First-principles data

PET-OMAD-S (machine-learned potential) gives A15 V3Ir (Pm-3n) (+3.6% biaxial strain in the (111) plane) a lowest optical-branch frequency at the BZ center (negative for an imaginary mode) of 122.1 cm^-1. DFT-PBEsol gives MgGeTeO6 (P312) an enthalpy of formation of -1.70 eV/atom. DFT-PBEsol gives Zn2Hg2S3Te (P3m1, trigonal) a mean atomic volume of 24.2 Å3/atom. SOGGA predicts that GeSb3 (R-3m) (remark: doubtful: it relaxed to a cell whose proportions differ from the given one's by over 8%) has a mean atomic volume of 26.0 Å3/atom. DFT-PBEsol predicts that strontium aluminum oxide (SrAl4O7) (C2/c, monoclinic) (biaxial ε_∥ = -1%, (001) plane) has a mean atomic volume of 12.9 Å3/atom. Experiment gives unstrained SrAl4O7 (C2/c) a volume of 13.03 Å³/atom (diffraction). DFT-PBEsol predicts that the Ti-Zn-Al compound Ti2ZnAl (I4/mmm, tetragonal) has a bulk elastic modulus of 120 GPa. DFT-PBEsol predicts that magnesium cadmium zinc selenide (MgCdZnSe3) (Imm2, orthorhombic) has a polycrystalline transverse sound velocity of 1.953 km s⁻¹ and a Debye temperature from elastic constants of 222.2 K. DFT-r2SCAN predicts that rubidium hydride (RbH) (P6_3/mmc, hexagonal) has a static dielectric constant of 6.8. DFT-r2SCAN gives Zn4Li4As3P (Cm, monoclinic) an electron effective mass m* of 0.16 m₀. DFT-r2SCAN gives In2CdSiAs4 (I-42m, tetragonal) an electron effective mass m* of 0.04 m₀. DFT-PBEsol predicts that the La-Y-Ga compound LaY2Ga (Pmm2, orthorhombic) has a N(E) within ~0.2 eV of E_F of 1.378 states/eV per atom, an average Fermi velocity of 1.999 10⁵ m/s, a polycrystalline shear modulus in the Voigt-Reuss-Hill approximation of 14.53 GPa, a VRH Young's modulus of 38.90 GPa, an isotropically averaged Drude plasma energy of 2.980 eV and a directionally averaged resistivity–mean free path product of 16.37 10⁻¹⁶ Ω m². DFT-r2SCAN predicts that the W-Mn compound WMn2 (Fd-3m, cubic) (remark: without LO-TO splitting) has a maximum zone-center phonon frequency (no LO-TO splitting) of 285 cm^-1.